cobalt iridium silicide (Co2IrSi) (space group F-43m) by DFT-r2SCAN => volume 11.9 Å³ per atom
barium copper tungsten oxide (Ba2CuWO6) (space group C2/m) by DFT-r2SCAN => volume 13.9 Å³ per atom [experiment: Ba2CuWO6 (I4/m): volume = 13.37 Å³/atom (diffraction)]
Pr2Si2O7 (space group P21/c) by DFT-r2SCAN => volume 14.1 Å³ per atom [experiment: volume = 13.87 Å³/atom (diffraction)]
Cs2Po2Se3 (space group C2/m) by r2SCAN+rVV10 => volume 38.2 Å³ per atom
TaIr3In2 intermetallic (space group P4/mmm) by DFT-r2SCAN => volume 16.5 Å³ per atom
Rb3Cr(O2)4 (space group I-42m) by DFT-r2SCAN => volume 15.8 Å³ per atom
C4H7N3O2S (space group P2/c) by r2SCAN+rVV10 => volume 9.2 Å³ per atom [experiment: volume = 9.54 Å³/atom (200 K, diffraction)]
NiAu5 intermetallic (space group Cmmm) by DFT-r2SCAN => volume 16.4 Å³ per atom